Simulation summary

MACE-MPA-0 (machine-learned potential) predicts that hexagonal CoTe [#194] (-1.5% biaxial strain in the (0001) plane) has a min. optical phonon freq. at Γ (imag. as negative) of 78.62 1/cm. DFT-HSE06 predicts that cubic Cr2FeS4 [#227] (remark: doubtful: the run may have ended in a false, metastable or unconverged electronic or spin state) has a maximum site-projected spin moment of 3.273 Bohr magnetons. In the lab, it shows an ordered moment of 3.69 μB (for Fe, 4 K, neutron powder diffraction). PET-MAD-S 1.6 (machine-learned potential) predicts that tetragonal GaGeInS4 [#119] has a min. optical phonon freq. at Γ (imag. as negative) of -154.7 1/cm. RPBE gives an isolated sheet of CO2V2 a D(E) averaged from about 0.2 eV below to about 0.2 eV above EF of 0.672 states/eV per atom, a spin polarisation near the Fermi level of 56.32 % and a maximum site-projected spin moment of 0.831 Bohr magnetons. DFT-PBE gives rhombohedral La2O6PbSn [#148] (+1.2% uniaxial strain along [11-20]) a volume of 17 Å^3/atom. SevenNet-0 (machine-learned potential) gives tetragonal CdMg6Sn [#123] a min. optical phonon freq. at Γ (imag. as negative) of 50.52 1/cm. rev-vdW-DF2 gives trigonal MoSeTe3W [#156] (-2.25% biaxial strain in the (0001) plane, other dimensions held) a min. optical phonon freq. at Γ (imag. as negative) of 27.69 1/cm. PET-OMAD-S (machine-learned potential) predicts that monoclinic Hf3N6Ta2Zr [#5] (+1.2% uniaxial strain along [001]) has a strain energy of 1.623 meV/atom and a uniaxial stress σ (positive in tension) of 3.922 GPa. rev-vdW-DF2 gives tetragonal O2SnZn [#99] a c11 of 92.20 GPa, a c12 of 84.88 GPa, a c13 of 7.91 GPa, a c33 of 17.23 GPa and a c44 of -4.76 GPa. vdW-DF-C09 predicts that MgGeN2 [R-3m] (+2% biaxial strain in the (0001) plane) (remark: without LO-TO splitting) has an ω_max(Γ) of 631 1/cm. DFT-HSE06 predicts that orthorhombic MnSeTe3Zn3 [#38] has a maximum site-projected spin moment of 4.472 Bohr magnetons. mBJ predicts that trigonal AlAs2Ga2Sb [#156] (+1% uniaxial strain along [11-20]) has a theoretical smallest valence-to-conduction band gap at the same k-point of 0.551 eV. MEAM (force field) gives cubic Co [#225] a volume of 11 Å^3/atom. When it is measured, the volume is 11.13 Å³/atom (291 K, diffraction). r²SCAN+D3(BJ) gives tetragonal Cl3NbO [#113] (+2.4% uniaxial strain along [100]) a lattice parameter c of 3.878 Å, a crystal density of 3.088 g/cm3, a mean nearest-neighbour distance of 2.135 Å, a minimum distance from Nb to its nearest neighbors of 1.783 Å, a maximum first-shell bond length around niobium of 1.783 Å and an average strain perpendicular to the loading direction of -0.618 %. Measurements on unstrained Cl3NbO (P-421m) find a = 10.896, c = 3.948 Å (X-ray diffraction). Measurements on unstrained Cl3NbO (P42/mnm) find a density of 3.05 g/cm³. DFT-r2SCAN gives hexagonal N2TaV [#174] (-0.75% uniaxial strain along [1-100]) (remark: doubtful) a D(E) averaged from about 0.4 eV below to about 0.4 eV above EF of 0.273 states/eV per atom. SevenNet-0 (machine-learned potential) predicts that SbScAl2O6 [R3] (remark: without LO-TO splitting) has an ω_max(Γ) of 721 1/cm.